First-principles data

Compound; Space group; Case; observed; Theory; Result
MnSnO3; R3c; -; -; DFT (PBEsol); largest local magnetic moment (spin contribution) 3.896 μB
Fe2Ni3 (100); C2/m, #12; film thickness 3.6 Å; -; DFT (PBE); largest local magnetic moment (spin contribution) 2.838 μB
Cl2INa3; P-3m1, #164; sulfur on the iodine site, biaxially strained by +2.4% in the ordered crystal's own (0001) plane, 1 out of 4; -; DFT (PBE); largest local magnetic moment (spin contribution) 0.439 μB
CrSiTe3; R-3; -; ordered moment 2.8 μB (rhombohedral van der Waals layered, single crystal, for Cr, 2 K, isothermal magnetization); DFT-LDA; "largest local magnetic moment (spin contribution) 2.826 μB; direction-averaged hole mass m_h (harmonic mean) 0.988 mₑ"
cesium hexafluoromanganate(IV); Fm-3m, #225; -; -; DFT (PBEsol); largest local magnetic moment (spin contribution) 2.690 μB
NaMnAs; P4/nmm; -; ordered moment 4.01 μB (PbFCl type, for Mn, extrapolated to 0 K); DFT (PBEsol); largest local magnetic moment (spin contribution) 3.225 μB
Al4InSb5; Cm, #8; neutral aluminum monovacancy (site 1 of 4), 30-atom supercell; -; PBE+D3(BJ); largest local magnetic moment (spin contribution) 0.241 μB
sodium ferrite (11-20); R-3m, #166; film thickness 7.1 Å; -; DFT-LDA; largest local magnetic moment (spin contribution) 2.568 μB